Calculated properties

ZrTiCr2N4 (space group P4/mmm), 1 + 1 superlattice
functional: GGA-PBE
net magnetization: 0.7 μ_B/atom

Cu2MnIn (space group Fm-3m)
functional: GGA-PBEsol
net magnetization: 0.9 μ_B/atom
experiment: saturation moment per atom = 0.988 μB (L21, spontaneous magnetisation at 4.2 or 5 K)

Sc2TaNbRu2Fe2 (space group P4mm), 1 + 1 superlattice
functional: GGA-PBE
net magnetization: 0.0 μ_B/atom

Co3Ni3N2 (space group P312), 2 + 2 superlattice
functional: GGA-PBE
net magnetization: 0.3 μ_B/atom

tetrataenite (NiFe)
functional: GGA-PBE
net magnetization: 1.6 μ_B/atom
experiment: NiFe (alloy, Fm-3m): saturation moment per atom = 1.64 μB (magnetic induction)

MnAlSi (space group P4/nmm)
functional: BLYP
net magnetization: 0.5 μ_B/atom

CoAg (space group P-6m2)
functional: GGA-PBE
net magnetization: 0.9 μ_B/atom

Mn3Fe3Ge2 (space group P-6m2)
functional: GGA-PBE
net magnetization: 1.3 μ_B/atom